DFT results

PBE predicts that B2 ruthenium aluminide (Pm-3m) (ε_[001] = -4.5%, uniaxial) has a volume of 13.3 Å³ per atom. In the lab, unstrained RuAl (Pm-3m) shows a volume of 13.39 Å³/atom (diffraction).

SevenNet-0 (machine-learned potential) gives HfGeSi$_{2}$O$_{8}$ (I-4) (remark: without LO-TO splitting) a top optical phonon of 890 cm⁻¹.